First-principles data

Crystal  Symmetry  Case  experiment  Functional  Remark  Result
ordered Ge$_{0.4}$Si$_{0.6}$C  Imm2, #44  -  -  PBEsol  -  computed energy gap 0.00 eV
La4AgAl  P4/mmm  neutral Ag-on-La antisite (next to 4 Ag, 1 Al and 9 La), 24-atom cell, from the pure elements  -  PBEsol  -  E$_{form}$ -0.04 eV
Hf3TiSe8  P-3m1  P substituting for Se (site 3 of 4), 1 in 24  -  rVV10  -  average DOS within approximately ±0.4 eV of the Fermi level 0.159 states/eV per atom
TlBr (thallium(I) bromide)  P6$_3$/mmc, #194  (10$\bar{1}$0) surface, 11.6 Å thick film  -  PBEsol  -  electron affinity (EA) 2.68 eV
NiAs-type scandium monotelluride  P6$_3$/mmc, #194  -  -  HSE06  -  average DOS within approximately ±0.2 eV of the Fermi level 0.491 states/eV per atom; ⟨v$_F$⟩ 4.786 10⁵ m/s
S$_3$SiSr  Pm$\bar{3}$m, #221  -  -  r2SCAN  -  a-axis length 4.654 angstrom; crystal density 3.490 g/cc; average distance from each atom to its closest neighbor 2.520 angstrom; average distance from S to its 2 nearest neighbors 2.327 angstrom
La-Y-Mg-Cd compound LaYMg$_4$Cd$_2$  P4/mmm, #123  -  -  PBEsol  -  incompressibility 47 GPa
Y-Zn-In-Ga compound Y$_2$Zn$_8$InGa  Immm, #71  -  -  PBEsol  -  average volume per atom 17.3 Å^3/atom
ordered HfSi$_{0.75}$Ge$_{0.25}$  Pm$\bar{3}$m, #221  -  -  PET-OMAD-S (machine-learned potential)  -  E$_f$ -0.63 eV per atom
CaMg2Tl4Al2  C2/m  -  -  MACE-MPA-0 (machine-learned potential)  -  modulus of rigidity (Hill average) 7.22 GPa; polycrystalline Young's modulus (Hill) 20.14 GPa; highest zone-center phonon frequency of the computed cell 202.2 1/cm; polycrystalline Poisson's ratio ν (Hill average) 0.394; polycrystalline longitudinal sound velocity 2.451 km s⁻¹; polycrystalline shear wave velocity 1.024 km s⁻¹
Al$_2$B$_2$GaN$_5$(010) surface  Imm2, #44  7.1 Å thick film  -  sX-LDA  -  ionisation energy 4.82 eV
MgTeMoO6  -  V substituting for Mo in a sheet, 1 in 4  -  HSEsol  doubtful  ionisation energy 8.30 eV
monoclinic hafnia  P2$_1$/c, #14  Br-for-O substitution (BrO) (3-fold site), sublattice concentration 1/16  undoped HfO2 (P21/c): band gap = 5.9 eV  HSE06  -  computed largest eigenvalue gap in the neighborhood of the Fermi level 3.715 eV; computed HOMO-LUMO gap 1.116 eV; net μ$_{spin}$ per cell 1 Bohr magnetons; maximum spin magnetic moment on a single atom 0.195 Bohr magnetons
Ta4WMo5  P4/mmm  (110) surface, 9.0 Å film  -  r2SCAN+SOC  doubtful: it includes the strain energy of another functional's geometry  surface energy γ 2.98 J m-2
Al$_4$AsIn$_3$P$_6$  Cm, #8  -  -  HSE06  -  computed largest eigenvalue gap in the neighborhood of the Fermi level 2.160 eV; computed HOMO-LUMO gap 2.160 eV
Al$_2$CuISe$_3$(010) surface  Cm, #8  3.9 Å thick film  -  r2SCAN+D3(BJ)-ATM  -  ionisation energy 5.57 eV
nickel zinc germanide (Ni$_6$ZnGe)  P4/mmm, #123  -  -  LDA  -  magnetic moment per atom 0.06 μ_B/atom
barium aluminum oxide (Ba$_3$Al$_2$O$_6$)  I4/mmm, #139  -  -  LDA  -  computed energy gap 1.38 eV
ordered PbSe$_{0.75}$Te$_{0.25}$  I4/mmm, #139  neutral Pb-on-Se antisite defect (PbSe) (site 2 of 2), pure-element reservoirs, 40-atom supercell  -  HSE06  doubtful: it includes the strain energy of another functional's geometry  E$_{form}$ 2.76 eV
Nb-W-Mo-Co compound NbWMoCo$_5$  Amm2, #38  neutral missing Nb atom (VNb), supercell of 32 atoms  -  PBEsol  -  average DOS within approximately ±0.4 eV of the Fermi level 1.188 states/eV per atom; spin polarisation in the vicinity of the Fermi level 0.68 %; net μ$_{spin}$ per cell 0.309 Bohr magnetons
Ba2EuNbO6  I4/m  neutral O vacancy (6-fold site), 30-atom cell  -  r2SCAN  -  spin polarisation in the vicinity of the Fermi level 99.71 %; net μ$_{spin}$ per cell 20 Bohr magnetons
F$_3$MoNa$_3$O$_3$  R3, #146  -  -  PBEsol  -  elastic stiffness c44 25.22 GPa; polycrystalline Poisson's ratio ν (Hill average) 0.279; polycrystalline longitudinal sound velocity 4.847 km s⁻¹; polycrystalline shear wave velocity 2.684 km s⁻¹; elastic-constant Debye temperature T$_D$ 375.3 K
titanium gallium carbide (Ti$_2$GaC)  R$\bar{3}$m, #166  (11$\bar{2}$0) surface, 9.1 Å thick film  -  PBEsol  -  work function 3.36 eV
SSeSi  P$\bar{1}$, #2  O-for-S substitution (OS), sublattice concentration 1/12  -  r2SCAN+D3(BJ)  -  substitutional energy -2.37 eV